- Na3In in I4/mmm, under 6 GPa: DFT-r2SCAN density of states N(E) averaged over approximately EF ± 0.2 eV 0.431 states/eV per atom, mean carrier speed at the Fermi energy 6.609 10⁵ m/s
- ordered Na0.5Li0.5Ta0.5Nb0.5O3 in R3: LDA+U computed bandgap energy 3.11 eV
- Cs2TeI6 in Fm-3m, under uniaxial strain of +2% in the [111] direction: DFT-PBEsol strain energy per atom 0.933 meV per atom, stress along the uniaxial loading direction (positive for tension) 0.345 GPa
- orthorhombic ZnSiN2 in Pna2_1, under uniaxial strain of -3% in the [001] direction: PBE+D3 harmonic average of the effective mass of holes over crystal directions 1.051 m₀, strain energy per atom 10.66 meV per atom, stress along the uniaxial loading direction (positive for tension) -11.14 GPa
- ordered MgGe0.5Si0.5N2 in Pc: mBJ electron effective mass 0.35 m₀
- alpha-Co in P6_3/mmc: DFT-r2SCAN density of states N(E) averaged over approximately EF ± 0.2 eV 0.788 states/eV per atom, spin polarisation near the Fermi level -68.64 %, largest atomic spin magnetic moment 1.771 Bohr magnetons [experimental value: ordered moment = 1.71 μB (powder, for Co)]
- TaWCN in P3m1: PET-OMAD-S (machine-learned potential) cell volume per atom 10.6 A^3/atom
- TaWMoP3 in P-6: PET-OMAD-S (machine-learned potential) lowest zone-center optical phonon frequency (negative if imaginary) 143.3 cm^-1
- MgSnN2 in R3m: PBE+D3(BJ) (remark: without LO-TO splitting) highest-frequency Γ mode without LO–TO splitting 644 cm^-1
- CaNdMn2O6 in Pmn2_1: PBE+U lattice parameter a 7.653 Å, b-axis lattice constant 5.537 Å, lattice parameter c 5.436 Å
- CoRuAl in F-43m, constrained to the CoCuAl lattice: DFT-PBEsol avg. NN distance rNN 2.366 Å, mean distance between the ruthenium site and the 8 closest atoms 2.366 Å
- PbSi3C4 in Pmm2: GW (G0W0 from PBE) computed bandgap energy 1.28 eV
- ordered W0.5Mo0.5S1.5Se0.5 in P3m1: DFT (LDA) cell volume per atom 17.7 A^3/atom
- ordered SrZr0.5Ti0.5O3 in P4mm: SevenNet-0 (machine-learned potential) cell volume per atom 13.7 A^3/atom
- ordered K0.5Cs0.5Cl0.5I0.5 in P4/mmm: GLLB-SC (remark: doubtful) harmonic average of the effective mass of holes over crystal directions 1.096 m₀
- TaReSe4, sheet: DFT (LDA) computed smallest direct gap 1.342 eV